## L11 NiCu in R-3m
DFT (PBE) results
magnetic moment per atom: 0.08 μ_B/atom

## TiPBr in P3m1
r2SCAN+D3(BJ)-ATM results
heat of formation: -1.04 eV per atom

## BaPbZr2O6 in Pmm2, point defect Sr_Ba, 1 in every 4 substituted
DFT (PBE) results
substitution energy E_sub: 0.04 eV

## ordered AlP0.6Sb0.4 in I-4m2
DFT (PBEsol) results
bulk modulus: 71 GPa

## willemite-II Si3N4 in I-43d, point defect Ge_N, 1 in every 16 substituted
HSE06@PBE results
theoretical maximum bandgap in the neighbourhood of the Fermi energy: 2.432 eV
theoretical gap between the highest occupied and lowest unoccupied levels: 1.083 eV
M_tot per cell: 1 μ_B
largest local magnetic moment (spin contribution): 0.158 μ_B
observed: undoped Si3N4 (amorphous): band gap = 5.0 eV (approximate value)

## epsilon-Ti2N, (001)-oriented surface, 7.6 Å thick layer
RPBE results
density of states within about 0.2 eV of the Fermi energy: 0.934 states/eV per atom

## V, (110)-cut slab, ~11 Å thick, outermost V replaced by W
DFT (PBE) results
E_vac − E_F: 5.02 eV

## LaHg2 in P6/mmm, neutral O interstitial, under -1% of biaxial strain in the (0001) plane, 36-atom cell
DFT (PBEsol) results
density of states within about 0.4 eV of the Fermi energy: 0.665 states/eV per atom

## L1₁-ordered PtCu, (10-10)-oriented surface, 6.3 Å thick layer
DFT (PBE) results
⟨d_NN⟩: 2.590 Å
z_max − z_min of the slab's atomic positions: 5.295 Å
smallest interatomic separation: 2.543 Å

## SiO2 in C2
HSE06@PBE results
theoretical maximum bandgap in the neighbourhood of the Fermi energy: 7.535 eV
theoretical gap between the highest occupied and lowest unoccupied levels: 7.535 eV
observed: SiO2 (phase not stated): band gap = 9.0 eV (indirect)

## TiSnSe4 in P3m1, point defect Cl_Se (site 3 of 4), 1 in every 16 substituted
PBE+D3(BJ) results
remark: doubtful
substitution energy E_sub: -0.90 eV

## ordered In0.5Al0.5Sb in R3m, (11-20)-oriented surface, 4.4 Å thick layer
SevenNet-0 (machine-learned potential) results
surface energy γ: 0.31 J m-2

## ordered Cd2P3I0.5Cl0.5 in C2
DFT (PBEsol) results
aggregate compressional wave velocity V_P: 4.159 km s⁻¹
speed of sound (shear waves, polycrystal): 2.300 km s⁻¹
Debye characteristic temperature from elastic data: 269.3 K

## GaAl3N4 in Cm
HSE06@PBE results
theoretical band-gap energy: 4.84 eV
observed: Al0.75Ga0.25N (alloy, wurtzite, P63mc): band gap = 5.25 eV (film, 300 K, deep-UV photoluminescence)

## ordered Ge2.5Si0.5N4 in I-4, point defect S_N (next to 3 Ge), 12.5% S substitution
PBE+D3 results
theoretical maximum bandgap in the neighbourhood of the Fermi energy: 0.801 eV
theoretical gap between the highest occupied and lowest unoccupied levels: 0.000 eV

## LuY in R-3m
DFT (PBE) results
density of states within about 0.2 eV of the Fermi energy: 1.409 states/eV per atom

## MoO3-II in P2_1/m, atomically thin sheet, 1-layer slab
HSE06@PBE results
E_vac − E_VBM: 9.57 eV
observed: MoO3 (Pnma): ionisation energy = 9.5 eV

## Sc2AlN3 in P2_1/m, point defect Zn_Al, 1 in every 4 substituted
HSE06 hybrid DFT results
theoretical maximum bandgap in the neighbourhood of the Fermi energy: 1.476 eV
theoretical gap between the highest occupied and lowest unoccupied levels: 0.000 eV

## beta-FeB in Pnma
DFT (PBE) results
density of states within about 0.2 eV of the Fermi energy: 0.798 states/eV per atom
electron spin polarization in an energy window around E_F: -72.16 %
largest local magnetic moment (spin contribution): 1.233 μ_B
observed: ordered moment = 1.1 μB (for Fe, 4 K, magnetisation)

## ordered Mo0.5W0.5Se1.5Te0.5, atomically thin sheet
Stillinger-Weber (force field) results
E_mix (reference: W2Se3Te and Mo2Se3Te sheets of the same type): 25.01 meV/atom

## anti-CdCl2-type Y2C, (11-20)-oriented surface, 7.2 Å thick layer
r2SCAN meta-GGA results
theoretical band-gap energy: 0.00 eV
observed: bulk Y2C (R-3m): band gap = 0 eV (metallic, no gap)

## ilmenite-type LiNbO3, (10-11)-oriented surface, 4.3 Å thick layer
HSE06@PBE results
theoretical band-gap energy: 5.05 eV
observed: bulk LiNbO3 (R3c): optical gap = 3.79 eV

## PtNiSi2 in Pmn2_1, (010)-oriented surface, 5.4 Å thick layer
DFT (PBEsol) results
E_vac − E_F: 5.07 eV

## ordered In0.375Al0.625N in Pm
r2SCAN meta-GGA results
unit-cell parameter a: 5.684 Å
b-axis length: 3.253 Å
length of lattice vector c: 10.57 Å